DFT results

Crystal  Space group  System  Theory  Remark  Highest zone-center phonon [cm-1]  measured
β-brass (CuZn)  -  -  PBE  without LO-TO splitting  196  -
WO3  Pm-3m  -1.5% biaxial strain in the (001) plane  BLYP  without LO-TO splitting  617  -
magnesium mercury zinc telluride MgHg₂Zn₅Te₈  P3m1, #156  -  PET-MAD-S 1.6 (machine-learned potential)  without LO-TO splitting  288  -
2H-Si  -  -2.25% biaxial strain in the (0001) plane  SCC-DFTB (tight binding)  without LO-TO splitting  518  unstrained Si (4-layer polytype, P63/mmc): highest zone-centre phonon 516 cm⁻¹ (powder, Raman at room temperature)
4H-GeC  -  -  PBEsol  without LO-TO splitting  771  -
intermetallic AgIn  P4/mmm, #123  -1% biaxial strain in the (100) plane  PBEsol  without LO-TO splitting  127  -
alpha-quartz GeO₂  -  -  SevenNet-l3i5+D3(BJ) (machine-learned potential)  without LO-TO splitting  880  highest zone-centre phonon 960 cm⁻¹ (Raman)
sodium chloride NaCl  -  on the lattice of NaBr  PBE+D3  without LO-TO splitting  81  NaCl (Fm-3m): highest zone-centre phonon 164 cm⁻¹ (film, far-infrared transmission)